DFT results

1. K₂CuAs (space group No. 63): GGA-PBE V/N 28.8 A^3/atom
2. W₂MoVS₈ (space group No. 25), +1% strain applied along the [001] axis: PBE+D3(BJ) V/N 17.2 A^3/atom
3. Sr₂ZrHfO₆ (space group No. 123): GGA-PBE V/N 14.4 A^3/atom
4. Ge₃Si₅C₅Sn₃ (space group No. 156), +2% strain applied along the [11̄00] axis: rev-vdW-DF2 V/N 16.6 A^3/atom
5. ordered Sn₀.₂₅Ge₀.₇₅ (space group No. 156), +1.5% (112̄0) biaxial strain: r²SCAN V/N 26.4 A^3/atom
6. ordered Mg₀.₇₅Zn₀.₂₅O (space group No. 123), 5 GPa: GGA-PBEsol V/N 9.2 A^3/atom
7. ZrS₂ (space group No. 29): GGA-PBEsol V/N 19.4 A^3/atom
8. RuCo₂ (space group No. 164): GGA-PBEsol (remark: not the ground state) V/N 11.5 A^3/atom
9. MnCoNi₆ (space group No. 123), -0.8% (001) biaxial strain: GGA-PBEsol V/N 10.6 A^3/atom
10. Ti₂NbGe₆ (space group No. 21), -1% (010) biaxial strain: GGA-PBE V/N 16.0 A^3/atom
11. InGaAlN₃ (space group No. 9): GGA-PBEsol V/N 12.2 A^3/atom
12. Ag₂MnGeTe₄ (space group No. 121): GGA-PBEsol (remark: not the ground state) V/N 24.5 A^3/atom
13. SbGaS₂Te (space group No. 44), 2 GPa: r²SCAN V/N 28.4 A^3/atom
14. Ta₂O₅ (space group No. 12), -1% (100) biaxial strain: GGA-PBE V/N 18.3 A^3/atom; vs measured: unstrained Ta2O5 (Pmmm): volume 12.73 Å³/atom (diffraction)
15. Fe₃Co₁₀Pt (space group No. 156), -2% (0001) biaxial strain: PET-OMat-S (machine-learned potential) V/N 10.9 A^3/atom
16. WGeSi (space group No. 63), -1% (010) biaxial strain: r²SCAN V/N 14.0 A^3/atom